Simulation summary

Within r²SCAN, CuScTi2S6 (Cm) is found to have a theoretical least direct gap of 0.91 eV. the NaYTiNbO6F(210) surface (P4122) was studied in HSE06, as a correction to r²SCAN (remark: a learned potential puts a cut that couldn't be used 0.18 J/m² lower; the crystal distorts in a learned potential), where its electron affinity by HSE06 equals 2.60 eV and its ionisation energy by HSE06 at the most stable face equals 7.15 eV. BaBeO2 (Cmce) was studied in r²SCAN, where its density equals 5.68 g/cm³, its energy above competing phases equals -7 meV/atom and its cohesive energy equals 5.78 eV/atom. Mn4AlSi3N8 (P1) was studied in r²SCAN, where its net moment equals 0.00 μB per atom. Ca3V12O29(BO3) (P1) was studied in HSE06 (remark: the magnetic order is undecided), where its largest atomic moment equals 1.47 μB, its magnetisation equals 0.09 T and its lead of parallel spins over the best other order equals 0.4 meV per magnetic atom. Within HSE06, Sn3Nb4O16 (C2) is found to have a theoretical band gap of 4.50 eV. Na2Ca6Mn8Si15H3O42(BO3) (P1) was studied in r²SCAN+U, where its volume equals 11.5 Å³ per atom. Sc7Pd39Sn8SiB (Imm2) was studied in r²SCAN, where its density equals 9.51 g/cm³, its energy above competing phases equals 72 meV/atom, its cohesive energy equals 4.66 eV/atom and its states at Fermi level equals 0.17 per eV per atom. Within r²SCAN, CsIr3O6 (Cmcm) is found to have a shear modulus of 26 GPa and a Young's modulus of 69 GPa. Measurements on Y2S3 (P21/m) find a volume of 23.57 Å³/atom (293 K, diffraction). Within r²SCAN, Y2S3 (R-3c) is found to have a volume of 25.4 Å³ per atom. The (110) surface of Mg2ZnS3 (Cmc21) was studied in r²SCAN, where its surface energy equals 0.56 J/m². Within HSE06, Bi7SnSi5O20(AsO4) (P1) is found to have a volume of 14.9 Å³ per atom. Within r²SCAN, the YZr2(20-21) surface (P6/mmm) is found to have a surface energy of 1.55 J/m². Cd3Zn5O8 (Pmc21) was studied in HSE06, where its theoretical least direct gap equals 1.81 eV, its theoretical band gap with spin-orbit coupling equals 1.79 eV, its density equals 6.14 g/cm³ and its energy above competing phases equals 12 meV/atom. Bi24O37 (P1) was studied in r²SCAN, where its net moment equals 0.00 μB per atom. Within HSE06+D3, CuBe2InTe4 (I-42m) is found to have a net moment of 0.00 μB per atom. Within r²SCAN, ZnGa2Se2S2 (P-421m) is found to have a shear modulus of 30 GPa and a Young's modulus of 74 GPa. Sc9Ti2Ta2C11 (P1) was studied in r²SCAN (remark: the magnetic order is undecided), where its net moment equals 0.04 μB per atom. Within r²SCAN, the neutral point defect V_O in Ra2ZrTaO6 (Fm-3m) (under oxygen-rich conditions) is found to have a defect formation energy of 7.14 eV. Within r²SCAN, CuAl2Sn2As5 (C2) is found to have an energy of formation of -0.30 eV per atom. The point defect N_O in MgAl2O4 (R3m) was studied in r²SCAN, against HSE06's band edges, where its defect's donor level, below the conduction-band bottom equals 5.77 eV, its defect's acceptor level, above the valence-band top equals 2.08 eV and its depth of N's deepest level equals 2.08 eV. Fe(NO3)2 (Pbca) was studied in r²SCAN+U+rVV10, where its volume equals 11.7 Å³ per atom. Within HSE06, Sc23Ga7Sn2O48 (P1) is found to have a theoretical band gap of 2.94 eV. Hf2PN2 (P63/mmc) was studied in r²SCAN, where its energy of formation equals -1.51 eV per atom.